SevenNet-0 (machine-learned potential) predicts that Sr₂SiAl₇ [#115] (remark: without LO-TO splitting) has a top zone-centre optical mode of 307 cm⁻¹.
MACE-MPA-0 (machine-learned potential) gives PdMoNbZr [#216] (remark: without LO-TO splitting) a top zone-centre optical mode of 179 cm⁻¹.
GGA-PBEsol gives zinc selenide [#156] (under biaxial strain of +2% in the (0001) plane) (remark: without LO-TO splitting) a top zone-centre optical mode of 238 cm⁻¹. As measured, unstrained ZnSe (zincblende, F-43m) has a highest zone-centre phonon of 207 cm⁻¹ (Raman scattering).
PET-OMat-S (machine-learned potential) predicts that FeLiF₆ [#148] (under +3.6% shear between [0001] and [11-20]) (remark: without LO-TO splitting) has a top zone-centre optical mode of 615 cm⁻¹.
GGA-PBEsol gives barium germanate [#148] (under biaxial strain of +1% in the (11-20) plane) (remark: without LO-TO splitting) a top zone-centre optical mode of 663 cm⁻¹.
PET-OMAD-S (machine-learned potential) predicts that SrPtGa [P-6m2] (remark: without LO-TO splitting) has a top zone-centre optical mode of 210 cm⁻¹.
GGA-PBEsol gives RbIrTe2 [P-3m1] (remark: without LO-TO splitting) a top zone-centre optical mode of 183 cm⁻¹.
PET-MAD-S 1.6 (machine-learned potential) predicts that KLa2NbO6 [C2/m] (+2% biaxial strain in the (001) plane) (remark: without LO-TO splitting) has a top zone-centre optical mode of 760 cm⁻¹.
GFN1-xTB (tight binding) predicts that AlP₃ [#166] (remark: without LO-TO splitting) has a top zone-centre optical mode of 351 cm⁻¹.
r2SCAN meta-GGA gives Al₂CuPd [#123] (with the lattice vectors of PdCuZn₂) (remark: without LO-TO splitting) a top zone-centre optical mode of 357 cm⁻¹.
GGA-PBEsol predicts that lithium peroxide [#187] (at p = 8 GPa) (remark: without LO-TO splitting) has a top zone-centre optical mode of 858 cm⁻¹. As measured, LiO (P63/mmc) at ambient pressure has a highest zone-centre phonon of 790 cm⁻¹ (powder, Raman).
SevenNet-l3i5 (machine-learned potential) gives NiVSi [#74] (remark: without LO-TO splitting) a top zone-centre optical mode of 583 cm⁻¹.